Calculated properties

formula	symmetry	case	theory	lattice constant a [Å]	lattice constant c [Å]	density [g/cm³]	mean distance to the nearest neighbour [Å]	shortest distance from N to its first shell of neighbours [Å]	longest distance from N to its first shell of neighbours [Å]	lab value
wurtzite AlN	P63mc	at 4 GPa	GGA-PBEsol	3.094	4.946	3.319	1.879	1.879	1.891	AlN (wurtzite, P63mc) at ambient pressure: a = 3.111 Å, density 3230 kg/m³ (300 K)